DFT results

r2SCAN+rVV10 predicts that the Fe2GeO5(001) surface in Cmcm (14.2 Å thick) has a total magnetic moment per atom of 1.09 μB/atom. DFT (r2SCAN) gives neutral antisite Y on the Al sublattice in YSc2AlC in P4/mmm (cell size N_atoms = 30) an average outward relaxation of the first-neighbor shell around the defect of 0.076 angstrom and a maximum host-atom displacement Δr_max of 0.134 angstrom. MS-B86bl gives ordered ZrSe1.5Te0.5 in C2/m a DOS within ~0.4 eV of EF of 0.160 states/eV per atom. PET-OMat-S (machine-learned potential) predicts that ZrTiMo2C4 in C2/m has a K0 of 272 GPa. hybrid DFT (HSE06) gives Se at the Zn position in ZnSiO3 ilmenite (substituted fraction x = 1/8) (remark: doubtful: it includes the strain energy of another functional's geometry) a ΔE_sub of 6.12 eV. DFT (r2SCAN) gives the (100) surface of LaGa3 in C2/m (10.9 Å film) a calculated band gap of 0.00 eV. hybrid DFT (HSE06) predicts that ZrPdHg2 in P4/mmm (remark: doubtful: it includes the strain energy of another functional's geometry) has a formation energy referenced to the P4/mmm phases of ZrHg and PdHg of 64.94 meV atom⁻¹. hybrid DFT (HSE06) gives S at the Se position in Sc3SiSe2 in Immm (25% S substitution) a DOS within ~0.4 eV of EF of 0.268 states/eV per atom. hybrid DFT (HSE06) predicts that Ba substituting for Lu (site 2 of 3) in YLuO3 in Cm (1 in 6) has a length of lattice vector a of 13.93 angstrom, a b of 3.549 angstrom, a unit cell dimension c of 8.667 angstrom, an average nearest-neighbor distance at the 6-coordinate dopant site of 2.578 angstrom and a relative change in mean atomic volume of 4.910 %. PET-OMat-S (machine-learned potential) gives Ti2MoIr3Si3 in Amm2 a G_Hill of 90.12 GPa, an E_VRH of 238.2 GPa, a max. Γ phonon freq. (computed cell) of 416.5 cm⁻¹, a Voigt-Reuss-Hill Poisson ratio ν_VRH of 0.321, an isotropic aggregate VP of 5.625 km/s and a S-wave velocity of the polycrystalline material of 2.885 km/s. hybrid DFT (HSE06) predicts that MgYZn in P31m has a DOS within ~0.4 eV of EF of 0.529 states/eV per atom. DFT (PBEsol) predicts that Ba2SrB2O6 in C2/m has a K0 of 82 GPa. DFT (PBEsol) predicts that a neutral H interstitial in MgCdZn4S6 in P3m1 (vs. pure elements, 36 atoms/cell) has a defect formation energy of 2.10 eV. r2SCAN+D3(BJ) predicts that H at the O position in Li2O in Fm-3m (substituted fraction x = 1/16) has a calculated largest energy gap near the Fermi level of 5.616 eV and a calculated E_LUMO − E_HOMO of 0.000 eV. Experimentally, undoped Li2O (Fm-3m) has an optical gap of 6.6 eV (optical absorption). PET-OMat-S (machine-learned potential) predicts that a neutral Pt-on-Ni antisite (next to 4 Fe, 2 Ni, 2 Pd and 4 Pt) in Fe3Pt4PdNi4 in Pm (24-atom cell, from the pure elements) has a defect formation energy of -0.04 eV. DFT (r2SCAN) predicts that Ca2Cu3InSn4 in P-4m2 has a DOS within ~0.4 eV of EF of 0.246 states/eV per atom.